GaAl2B2As5 (R3m), on the lattice of InAl2B2As5; SCAN; calculated band gap 0.44 eV
NbBiBa₂O₆ (I4/m, No. 87), on the lattice of Ba2TlNbO6; DFT-PBEsol; calculated band gap 2.00 eV [expt.: NbBiBa2O6 (double perovskite, R-3): band gap = 2.8 eV (film, 300 K, UV-vis-NIR absorption)]
Sn₄InNi₂Au (P3̄m1, No. 164), +1% biaxial strain in the (11-20) plane; HSE12; calculated band gap 0.00 eV
SbPOCl₈ (Pnma, No. 62), at 1 GPa; N12-SX; calculated band gap 3.33 eV
Ni₁₄CoMn (Amm2, No. 38), -3.6% uniaxial strain along [010], other dimensions held; DFT-HSE06; calculated band gap 0.00 eV
ZnHgMg₂S₄ (I4̄2m, No. 121), +1.5% shear strain between [100] and [001]; r2SCANh; calculated band gap 2.78 eV
Nb5Pt (C2/m); DFT-PBEsol; calculated band gap 0.00 eV
CoIrMo (P2₁/m, No. 11); HSEsol; calculated band gap 0.00 eV
Ag₂BaSiS₃Se (P1, No. 1); DFT-HSE06; calculated band gap 1.82 eV
Al₄MgLa (F4̄3m, No. 216); HSE12s; calculated band gap 0.00 eV
Ag10AlCd (C2/m); DFT-PBEsol; calculated band gap 0.00 eV
TiCdN₂ (P3m1, No. 156), on the lattice of ZnTiN2; DFT-HSE06; calculated band gap 2.53 eV